Calculated properties

With r2SCAN+rVV10, we obtain for Mn₃WO₆ [R3] a magnetic moment of 0.50 Bohr magnetons per atom. Calculations on Ga₃AlIn₂N₆ [P31m] with PBEsol yield a frequency of the lowest Γ-point optical mode (negative values denote imaginary frequencies) of 116.8 cm⁻¹. With PBEsol+D3, we obtain for β-InSe a frequency of the lowest Γ-point optical mode (negative values denote imaginary frequencies) of 20.01 cm⁻¹. With PBE, we obtain for MgCu₂SnSe₄ [C2/m] a ⟨d⟩ from the Cu site to its 6 NNs of 2.708 angstrom. Calculations on PtNi₃AuZn₃ [P4̄m2] with PET-OMat-S (machine-learned potential) (remark: without LO-TO splitting) yield a highest-frequency Γ mode without LO–TO splitting of 219 cm⁻¹. With PBE+D3(BJ), we obtain for VNBr [P3̄m1] a magnetic moment of 0.12 Bohr magnetons per atom. With PBEsol, we obtain for Sr₂GaTaO₆ [I4/m] (-3% uniaxial deformation along [001]) a ΔE vs. the undeformed cell of 8.270 meV atom⁻¹ and an applied uniaxial stress (σ > 0 for tension) of -7.420 GPa. Calculations on cubic ReO3 [Pm-3m] (started as R-3c) with LDA yield an atomic volume of 13.2 Å3/atom. As measured, it has a volume of 13.02 Å³/atom (diffraction). Calculations on NaAlSi [P4/nmm] (+0.75% biaxial strain in the (001) plane) with LDA (remark: without LO-TO splitting) yield a highest-frequency Γ mode without LO–TO splitting of 401 cm⁻¹. With PBEsol, we obtain for BaSrRu2O6 [P4/mmm] (-0.5% biaxial strain in the (100) plane) a length of lattice vector c of 7.860 angstrom, a ρ_calc of 7.081 g/cm3, an average nearest-neighbor distance ⟨d_NN⟩ of 2.124 angstrom, a minimum first-shell coordination distance d_min of Sr of 2.723 angstrom, a first-shell Sr bond distance (max.) of 2.794 angstrom and a lattice strain Δd/d_0 of the (100) planes of 0.334 %. With r2SCAN, we obtain for Rb2TaNbO6 [Fm-3m] an effective mass of electrons of 0.42 m_e. With PBEsol, we obtain for BaPbHf₂O₆ [P4/mmm] (at p = 5 GPa) a unit-cell parameter a of 4.101 angstrom, a length of lattice vector c of 8.199 angstrom, a ρ_calc of 9.602 g/cm3, an average nearest-neighbor distance ⟨d_NN⟩ of 2.216 angstrom, a minimum first-shell coordination distance d_min of Pb of 2.896 angstrom and a first-shell Pb bond distance (max.) of 2.900 angstrom.